Calculations on the yttrium scandium nitride YSc4N5 (space group Immm) with DFT (PBE) yield a volume of 12 Å³/atom.

Calculations on Co3Ge2Se2 (space group R-3m) (under uniaxial strain of +1.2% in the [0001] direction) with DFT (PBEsol) yield a volume of 14 Å³/atom.

With MACE-MPA-0 (machine-learned potential), we obtain for Sr2NbTiO6 (space group P4/mmm) a volume of 13 Å³/atom.

Calculations on LuCuSn (space group P63mc) (-0.8% biaxial strain in the (10-10) plane) with DFT (PBEsol) yield a volume of 20 Å³/atom.

With PET-OMAD-S (machine-learned potential), we obtain for tungsten mononitride (space group P63/mmc) a volume of 10 Å³/atom. Experimentally, WN (P-6m2) has a volume of 10.23 Å³/atom (diffraction).

With r2SCAN meta-GGA, we obtain for Ga4InP4Sb (space group R3m) (under uniaxial strain of +1% in the [0001] direction) a volume of 23 Å³/atom.

With DFT (PBEsol), we obtain for Sr2InTaO6 (space group P21/c) a volume of 13 Å³/atom. Measurements on Sr2InTaO6 (P21/c) find a volume of 13.35 Å³/atom (diffraction).

Calculations on the strontium aluminum hafnium oxide SrAl2HfO6 (space group R32) (pressure: 4 GPa) with DFT (PBEsol) yield a volume of 10 Å³/atom.